Computed values

| compound | symmetry | experiment | theory | remark | result |
|---|---|---|---|---|---|
| MgCl2·6H2O | C2/m | - | r²SCAN+D3 | - | net magnetic moment μ 0.00 μB/atom |
| YSb | R-3m | YSb (Fm-3m): volume = 29.28 Å³/atom (diffraction) | r²SCAN+rVV10 | - | volume per atom 30.2 Å3/atom |
| RbCdBrCl$_{2}$ | Imma | - | HSE06 | - | calculated electronic band gap 2.97 eV |
| Na$_{2}$AgAs | Cmcm | - | HSEsol | - | formation energy -0.42 eV atom⁻¹ |
| PuB2C2 | P4/mbm | - | r2SCAN | - | volume per atom 10.7 Å3/atom |
| Fe$_{8}$N$_{7}$ | R-3m | - | r2SCAN | - | ρ$_{calc}$ 5.57 g/cm^3; cohesive energy (E$_{coh}$) 4.80 eV atom⁻¹; Fermi-level density of states 0.308 per eV per atom |
| Gd$_{4}$Si$_{2}$Bi | I-42d | - | r2SCAN | - | formation energy -0.81 eV atom⁻¹ |
| MnCo$_{2}$ | P-3m1 | - | r2SCAN | - | net magnetic moment μ 2.32 μB/atom |
| LiMnO(PO$_{4}$) | C2/c | - | r2SCAN | - | ρ$_{calc}$ 3.62 g/cm^3; cohesive energy (E$_{coh}$) 5.07 eV atom⁻¹ |
| CeNi$_{3}$RhB | P6/mmm | - | r2SCAN | the magnetic order is undecided | net magnetic moment μ 0.06 μB/atom |
| Mn$_{2}$RuAl$_{2}$ | I4/mmm | - | r2SCAN | - | volume per atom 14.0 Å3/atom |
| Al$_{5}$C$_{3}$N | P6$_{3}$/mmc | - | r2SCAN | - | net magnetic moment μ 0.00 μB/atom |
| Sr$_{2}$BeP$_{2}$ | P2$_{1}$/c | - | r²SCAN+rVV10 | - | volume per atom 22.8 Å3/atom |
| KClO4 | P41212 | KClO4 (Pnma): volume = 14.80 Å³/atom (120 K, diffraction) | r2SCAN | - | volume per atom 14.7 Å3/atom |
| K$_{2}$AgAuBr$_{6}$ | P2$_{1}$/c | - | r²SCAN+rVV10 | - | net magnetic moment μ 0.00 μB/atom |
| trigonal potassium hexahydridosilicate | - | - | PBE | - | formation energy -0.16 eV atom⁻¹ |